DFT results

HSE06 hybrid DFT predicts that PbSnO4 (I-4) has a computed band gap of 2.6 eV.
DD-RSH-CAM with spin-orbit coupling gives ordered Mg0.25Cd0.5Zn0.25Se (I-4) a computed band gap of 2.7 eV.
HSE06 hybrid DFT predicts that Nb2LiO5 (P1) has a computed band gap of 1.4 eV.
r2SCAN meta-GGA gives Mg2NCl (R-3m) a computed band gap of 3.1 eV.
HSE06 hybrid DFT predicts that Rb2PbO3 (Cmc21) has a computed band gap of 2.8 eV.
HSE06 hybrid DFT predicts that SnMgAsP (I212121) has a computed band gap of 1.7 eV.
HSE06 hybrid DFT predicts that BeLi4Cl6 (Cc) has a computed band gap of 7.4 eV.
GW (G0W0@r2SCAN) predicts that CuPt-ordered Ga0.5Al0.5As (R3m) (start: r²SCAN) has a computed band gap of 2.0 eV.
HSE06 hybrid DFT predicts that Ho2TeSe2 (Fddd) (remark: 4f levels left out) has a computed band gap of 1.5 eV.
r2SCAN meta-GGA gives Dy2BC (C2/m) (remark: 4f levels left out) a computed band gap of 0.0 eV.
r2SCAN+D4 gives Li5BiS4 (Immm) a computed band gap of 2.1 eV.
HSE06 hybrid DFT gives cubic perovskite SrGeO3 a computed band gap of 2.0 eV. In experiments on it, the band gap is 2.7 eV (cubic perovskite).
r2SCAN meta-GGA predicts that Fe13Si2 (P-1) has a computed band gap of 0.0 eV.
PBE0 gives PtCaO3 (Cmcm) a computed band gap of 3.9 eV.
HSE06 hybrid DFT predicts that SnMg2Se4 (Pnma) has a computed band gap of 2.4 eV.
r2SCAN meta-GGA predicts that ordered Hf0.25Zr0.75C (Pm-3m) has a computed band gap of 0.0 eV.
DD-r2SCANH with spin-orbit coupling gives PdK2O2 (Immm) a computed band gap of 4.3 eV.
DD-RSH-CAM with spin-orbit coupling gives ordered CdTe0.25Se0.75 (P-43m) a computed band gap of 1.6 eV.
r2SCAN meta-GGA gives AlCo2U2 (P4/mbm) a computed band gap of 0.0 eV.
HSE06 hybrid DFT gives Pt2TlS3 (P-3m1) a computed band gap of 1.6 eV.
G0W0 with spin-orbit coupling gives CsZnScTe3 (Cmcm) a computed band gap of 2.0 eV.
HSE06 hybrid DFT predicts that BiGdSr2O6 (P21/c) has a computed band gap of 3.6 eV.
r2SCAN meta-GGA predicts that Zr2GeTe (R3m) has a computed band gap of 0.0 eV.
DD-r2SCANH with spin-orbit coupling gives WSc6O12 (R-3) a computed band gap of 5.3 eV.